Computed values

| crystal | symmetry | case | theory | result | observed |
|---|---|---|---|---|---|
| Tl₂P₂S₆ | Immm | - | r²SCAN+rVV10 | average volume per atom 24.2 Å^3/atom | volume 24.65 Å³/atom (diffraction) |
| CrSeCl | Pmma | element: Cr | r²SCAN+U+V (U and V by linear response) | largest atomic magnetic moment from r²SCAN+U+V 3.09 μ_B | - |